Simulation summary

We ran GGA-PBEsol on cubic BaSrZrTiO$_6$ [F$\bar{4}$3m] and found that its mean atomic volume is 13.2 A^3/atom.
When trigonal GaAlBi$_2$ [P3m1] is calculated with GGA-PBE, the mean atomic volume is 33.4 A^3/atom.
When TaWCN [R3m] is calculated with GGA-PBEsol, the mean atomic volume is 10.7 A^3/atom.
We ran GGA-PBEsol on orthorhombic HfZrNbN$_3$ [Imm2] (+2% [100] uniaxial strain) and found that its mean atomic volume is 11.3 A^3/atom.
When double perovskite Ba$_2$ScNbO$_6$ is calculated with MACE-MPA-0 (machine-learned potential), the mean atomic volume is 14.4 A^3/atom.
We ran GGA-PBE on orthorhombic TiTaSi$_4$ [F222] (-1.6% [100] uniaxial strain) and found that its mean atomic volume is 14.3 A^3/atom.
When SrCrSiO5 [C2/c] is calculated with PBE+U, the mean atomic volume is 12.2 A^3/atom.
We ran PBE+D3 on hexagonal KZnCO$_3$F [P$\bar{6}$m2] and found that its mean atomic volume is 12.9 A^3/atom. When KZnCO3F (P-6c2) is measured, the volume is 13.02 Å³/atom (293 K, diffraction).
We ran GGA-PBEsol on rhombohedral CaFe$_2$HfO$_6$ [R32] (under an applied pressure of 6 GPa) and found that its mean atomic volume is 9.4 A^3/atom.
When rhombohedral Cu$_6$GaAlF$_{12}$ [R$\bar{3}$m] is calculated with GGA-PBEsol, the mean atomic volume is 13.8 A^3/atom.
We ran PW91 on HfZrCN [P4/mmm] and found that its mean atomic volume is 12.4 A^3/atom.
We ran PET-MAD-S 1.6 (machine-learned potential) on monoclinic ScInN$_2$ [Pm] and found that its mean atomic volume is 11.9 A^3/atom.
When tetragonal B$_3$P$_2$As [I$\bar{4}$m2] (+0.5% [100] uniaxial strain) is calculated with MACE-MPA-0+D3(BJ) (machine-learned potential), the mean atomic volume is 12.1 A^3/atom.
We ran MACE-MPA-0 (machine-learned potential) on cubic BaBi$_3$ [Pm$\bar{3}$m] and found that its mean atomic volume is 34.5 A^3/atom.
We ran MACE-MPA-0 (machine-learned potential) on orthorhombic AgCuO$_4$ [Amm2] (remark: doubtful: it relaxed to a cell whose proportions differ from the given one's by over 8%) and found that its mean atomic volume is 12.2 A^3/atom.
When rhombohedral Pb$_2$SSe [R$\bar{3}$m] is calculated with GGA-PBEsol, the mean atomic volume is 27.0 A^3/atom.
When tetragonal SnWO$_5$ [I4mm] is calculated with r²SCAN, the mean atomic volume is 18.6 A^3/atom.
When tetragonal Hf$_3$SnO$_8$ [P$\bar{4}$m2] (under an applied pressure of 6 GPa) is calculated with PET-OMat-S (machine-learned potential), the mean atomic volume is 11.1 A^3/atom.
We ran GGA-PBE on trigonal In$_3$AlN$_2$P$_2$ [P3m1] and found that its mean atomic volume is 19.7 A^3/atom.
When L12 MnPt$_3$ is calculated with BLYP, the mean atomic volume is 16.0 A^3/atom. In the lab, it shows a volume of 14.83 Å³/atom (diffraction).
We ran PET-OMat-S (machine-learned potential) on monoclinic NaCrSe$_2$ [C2/m] (under an applied pressure of 3 GPa) (remark: not the ground state) and found that its mean atomic volume is 19.9 A^3/atom. In experiments on NaCrSe2 (R-3m) at ambient pressure, the volume is 20.34 Å³/atom (4 K, diffraction).
When polar orthorhombic ZrO$_2$ is calculated with r²SCAN, the mean atomic volume is 11.4 A^3/atom. In experiments on it, the volume is 11.28 Å³/atom (diffraction).
When Sc [Fm-3m] is calculated with r²SCAN, the mean atomic volume is 25.2 A^3/atom. As measured, Sc (Fm-3m) has a volume of 23.41 Å³/atom (diffraction).
We ran GGA-PBE on hexagonal ZrSiC$_2$ [P6$_3$mc] and found that its mean atomic volume is 13.5 A^3/atom.